Q: What does PW91 give for Cu2Sb-type MnAlGe (P4/nmm)?
A: The average DOS within approximately ±0.2 eV of the Fermi level is 0.502 states/eV per atom, the spin polarization around the Fermi energy is -49.23 % and the maximum local spin moment is 1.761 μB.
In the lab, MnAlGe (P4/nmm) shows an ordered moment of 1.4 μB (powder, for Mn, neutron diffraction).

Q: What does PBEsol give for rock-salt yttrium bismuthide(001) (d_slab = 9.5 Å)?
A: The average DOS within approximately ±0.2 eV of the Fermi level is 0.145 states/eV per atom.

Task: estimate the optB86b-vdW result for a film, in (001) orientation, of AgZr2 (slab thickness of about 12 Å).
Answer: average DOS within approximately ±0.2 eV of the Fermi level 1.357 states/eV per atom

Task: estimate the PBE result for B1 hafnium nitride(001) (d_slab = 18.2 Å).
Answer: average DOS within approximately ±0.2 eV of the Fermi level 0.307 states/eV per atom

Q: What does PW91 give for B1 indium nitride(001) (d_slab = 11.6 Å) (remark: doubtful)?
A: The average DOS within approximately ±0.2 eV of the Fermi level is 0.069 states/eV per atom.

Q: What does PBE give for Ge2LuNi2(100) (I4/mmm) (d_slab = 6.0 Å)?
A: The average DOS within approximately ±0.2 eV of the Fermi level is 0.670 states/eV per atom.

Q: What does LDA give for FeB-type hafnium monosilicide(100) (d_slab = 13.7 Å)?
A: The average DOS within approximately ±0.2 eV of the Fermi level is 0.446 states/eV per atom.

Q: What does PBE give for HfMoN2 (P-6m2)?
A: The average DOS within approximately ±0.2 eV of the Fermi level is 0.616 states/eV per atom and the mean magnitude of the group velocity on the Fermi surface is 2.817 10⁵ m/s.

Q: What does PBEsol give for GeNi2Si(010) (Pmc21) (d_slab = 11.3 Å)?
A: The average DOS within approximately ±0.2 eV of the Fermi level is 0.516 states/eV per atom.

Q: What does PBEsol give for the (001) face of ruthenarsenite (ruthenium arsenide) (d_slab = 12.7 Å)?
A: The average DOS within approximately ±0.2 eV of the Fermi level is 0.676 states/eV per atom.

Task: estimate the optB88-vdW result for Si2CGe (P3m1).
Answer: average DOS within approximately ±0.2 eV of the Fermi level 0.226 states/eV per atom

Task: estimate the PBEsol result for Cu3Au-type TiZn3(111) (d_slab = 4.5 Å) (remark: doubtful).
Answer: average DOS within approximately ±0.2 eV of the Fermi level 0.657 states/eV per atom

Q: What does LDA give for the (110) surface of HfTi2Fe (P4/mmm) (8.4 Å film) (remark: doubtful)?
A: The average DOS within approximately ±0.2 eV of the Fermi level is 1.042 states/eV per atom.

Task: estimate the PBEsol result for Heusler Co2FeGe(110) (d_slab = 6.0 Å).
Answer: average DOS within approximately ±0.2 eV of the Fermi level 0.740 states/eV per atom, spin polarization around the Fermi energy -21.66 % and maximum local spin moment 2.855 μB

Q: What does vdW-DF give for Co2GeNiSi (P-6m2)?
A: The average DOS within approximately ±0.2 eV of the Fermi level is 0.885 states/eV per atom.

Task: estimate the PBE result for Sc3Pb (I4/mmm).
Answer: average DOS within approximately ±0.2 eV of the Fermi level 1.398 states/eV per atom and mean magnitude of the group velocity on the Fermi surface 1.772 10⁵ m/s